Zr5Ga4 (P63/mcm) (wavelength: 1550, thickness: 10) was studied in PBEsol, for the best-conducting or the mean polarisation (remark: above a zero of ε1 at 1.27 eV that is too damped to count), where its lowest plasmon energy ħω_p (highest-conductivity or averaged polarization) equals 16.07 eV.
Within r2SCAN+rVV10, KC$_{3}$O$_{5}$N$_{4}$H (P$\bar{1}$) is found to have a theoretical density of 2.13 g/cm^3, an E$_{compound}$ − E$_{competing}$ phases of 699 meV atom⁻¹ and an energy of cohesion of 4.60 eV per atom.
Within DFT-r2SCAN, Heusler Ni$_{2}$MnIn is found to have a theoretical energy gap of 0.00 eV.
CePd5Al2 (I4/mmm) was studied in r2SCAN+rVV10 (remark: the magnetic order is undecided), where its maximum local magnetic moment equals 0.77 μ_B, its μ_0M_s equals 0.07 T and its absolute value of the spin polarization at E$_{F}$ equals 57 %. When it is measured, the saturation moment per atom is 0.25 μB (tetragonal ZrNi2Al5-type, single crystal, in a saturating field, 0.3 K, capacitive Faraday magnetometry).
Within r2SCAN, for the best-conducting or the mean polarisation, Fe$_{3}$CoAl$_{4}$ (P4/mmm) (remark: above a zero of ε1 at 0.53 eV that is too damped to count) is found to have a lowest plasmon energy ħω_p (highest-conductivity or averaged polarization) of 19.06 eV.
Sb$_{10}$Se$_{3}$ (R$\bar{3}$m) was studied in r2SCAN+D4, where its net spin moment equals 0.00 μB/atom.
The (11-23) surface of Cu2HfGa (P63/mmc) was studied in DFT-PBEsol, where its specific surface energy equals 2.07 J m-2.
Within r2SCAN+rVV10, cubic GaSb is found to have a lattice thermal conductivity along the a axis at 300 K from the Boltzmann transport equation with r2SCAN of 37.93 W/m-K, a κ$_{ph}$(300 K) parallel to b from the Peierls–Boltzmann equation at the r²SCAN level of 37.93 W/m-K, a c-axis phonon thermal conductivity κ$_{ph}$ at T = 300 K (Boltzmann transport equation, r²SCAN meta-GGA) of 37.93 W/m-K, a r2SCAN BTE mean free path Λ$_{50}$ at 50% thermal conductivity accumulation at 300 K of 482.8 nm, an average lattice thermal conductivity κ$_{L}$ at 300 K without isotope scattering (Boltzmann transport equation, r2SCAN) of 38.90 W/m-K and a four-phonon contribution to the total scattering rate of heat-carrying phonons at 300 K (BTE, r2SCAN) of 22.0 %. In experiments on it, the thermal conductivity is 33 W/(m K) (cubic, 300 K) and the thermal conductivity is 0.35 W/(cm K) (cubic, 298 K).